DFT results

Yb3TaO6 (space group C2/m) was studied in DFT-HSE06, where its calculated band-gap energy equals 0.96 eV.
monoclinic TiRhZn2 (space group P21/m, No. 11) was studied in DFT-r2SCAN, where its interband imaginary permittivity ε″ at 0.5 eV equals 53, its interband imaginary permittivity ε″ at 0.75 eV equals 59, its interband imaginary permittivity ε″ at 1 eV equals 40, its interband imaginary permittivity ε″ at 1.25 eV equals 32, its interband imaginary permittivity ε″ at 1.5 eV equals 26 and its interband imaginary permittivity ε″ at 2 eV equals 18.
Within DFT-HSE06, monoclinic BaCa2F8 (space group C2/m, No. 12) is found to have a calculated minimum direct band gap of 2.90 eV and a calculated electronic band gap E_g with SOC included of 2.83 eV.
Within DFT-r2SCAN, monoclinic Eu2AlTiO6 (space group P21/c, No. 14) is found to have an average partial charge on europium by Bader partitioning of 1.88 e, an average partial charge on aluminum by Bader partitioning of 2.59 e, an average partial charge on titanium by Bader partitioning of 2.32 e and an average partial charge on oxygen by Bader partitioning of -1.45 e.
Within r2SCAN+U+rVV10, triclinic RbAg2MoBr8 (space group P-1, No. 2) is found to have a shortest Mo–Br distance of 2.54 Å, a shortest Ag–Br distance of 2.67 Å and a shortest Rb–Br distance of 3.34 Å.
Within DFT-r2SCAN, orthorhombic Sc6MgPd5 (space group Immm, No. 71) is found to have a real relative permittivity (n² − k²) at 633 nm of -4.0 and an Im(ε) at 633 nm of 7.5.
In experiments on HoHg2 (P6/mmm), the volume is 23.07 Å³/atom (diffraction). Within DFT-r2SCAN, HoHg2 (space group P6/mmm) is found to have an atomic volume of 23.4 Å³ per atom.
tetragonal Sr2Pt4Ge3P (space group P-4m2, No. 115) was studied in DFT-r2SCAN, where its atomic volume equals 19.4 Å³ per atom.
Within DFT-r2SCAN, tetragonal YNi2Zn9 (space group I41/amd, No. 141) is found to have a reflectance at a wavelength of 450 nm of 60 %, a reflectance at a wavelength of 550 nm of 56 %, a reflectance at a wavelength of 633 nm of 59 % and a reflectance at a wavelength of 650 nm of 60 %.
orthorhombic LaPtZn3 (space group Cmcm, No. 63) was studied in DFT-r2SCAN, where its average partial charge on lanthanum by Bader partitioning equals 1.59 e, its average partial charge on platinum by Bader partitioning equals -1.41 e and its average partial charge on zinc by Bader partitioning equals -0.06 e.
orthorhombic Rb2LiTiF6 (space group Immm, No. 71) was studied in r2SCAN+U, where its average electron effective mass equals 23.00 m0.
Within DFT-r2SCAN, hexagonal WCo (space group P63/mmc, No. 194) is found to have a max. atomic-sphere spin moment m_s of 0.73 μB and a total energy of the lowest non-AM ordering minus that of the lowest AM ordering of -1.6 meV per magnetic atom.
Hf2IrAu (space group P4/mmm) was studied in DFT-r2SCAN, where its wavelength of the dip in reflectivity equals 430 nm and its reflectance at the dip minimum equals 27 %.
tetragonal VMoCo6 (space group P4/mmm, No. 123) was studied in DFT-r2SCAN, where its bare plasma frequency ω_pl equals 3.61 eV, its v_F,rms equals 3.73 ×10⁵ m/s, its electrical resistivity times electron MFP equals 17.3 ×10⁻¹⁶ Ω m², its minimum plasma frequency equals 3.58 eV, its largest principal plasma frequency equals 3.66 eV and its ρ_0λ along the best axis equals 16.2 ×10⁻¹⁶ Ω m².
rhombohedral NaTiSe2 (space group R-3m, No. 166) was studied in DFT-r2SCAN, where its ratio of absorption cross-section to particle volume for a small sphere suspended in water at wavelengths of 400 to 700 nm equals 6.1 μm²/μm³ and its ratio of absorption cross-section to particle volume for a small sphere suspended in water at wavelengths of 700 to 1350 nm equals 8.5 μm²/μm³.
CaLa2In (space group P4/mmm) was studied in DFT-r2SCAN, where its CIE L* equals 80, its CIELAB a* equals -4, its CIELAB yellow-blue coordinate b* equals 4 and its chroma C* equals 5.
tetragonal Sr8SnBi5 (space group I-4, No. 82) was studied in r2SCAN+rVV10, where its formation enthalpy equals -1.02 eV atom⁻¹.
tetragonal Ca5Pd2Pt (space group I4/mcm, No. 140) was studied in DFT-r2SCAN, where its interband imaginary permittivity ε″ at 0.5 eV equals 70, its interband imaginary permittivity ε″ at 0.75 eV equals 36, its interband imaginary permittivity ε″ at 1 eV equals 29, its interband imaginary permittivity ε″ at 1.25 eV equals 23, its interband imaginary permittivity ε″ at 1.5 eV equals 19 and its interband imaginary permittivity ε″ at 2 eV equals 11.
Within DFT-r2SCAN, hexagonal Ca2MgAg3 (space group P63/mmc, No. 194) is found to have an electronic DOS at the Fermi energy of 0.59 per eV per atom.
Within r2SCAN+rVV10, monoclinic C10H6N4O4 (space group P21/c, No. 14) is found to have an electron effective mass along [010] of 1.6 m0 and an electron mass parallel to the a-axis of 3.0 m0.
orthorhombic Zr6Zn2In (space group Immm, No. 71) was studied in DFT-r2SCAN, where its average partial charge on zirconium by Bader partitioning equals 0.78 e, its average partial charge on zinc by Bader partitioning equals -1.60 e and its average partial charge on indium by Bader partitioning equals -1.44 e.
Within r2SCAN+U, CsTiVF6 (space group Imma) is found to have a Curie point T_c of 38 K, a mean-field estimate of the ordering temperature of 58 K, a T_CW of 39 K, a magnon bandwidth W of 33 meV, a spin stiffness D of 35 meV Å² and an exchange stiffness of 0.38 pJ/m.
Within DFT-r2SCAN, monoclinic MgPd6As2 (space group C2/m, No. 12) is found to have an energy width ΔE of the hyperbolic window of 0.00 eV and a mean imaginary part of the interband dielectric function from 800 to 2500 nm of 43.
ScMgPd (space group Cmcm) was studied in DFT-r2SCAN, where its interband imaginary permittivity ε″ at 3 eV equals 8.0 and its interband imaginary permittivity ε″ at 5 eV equals 6.8.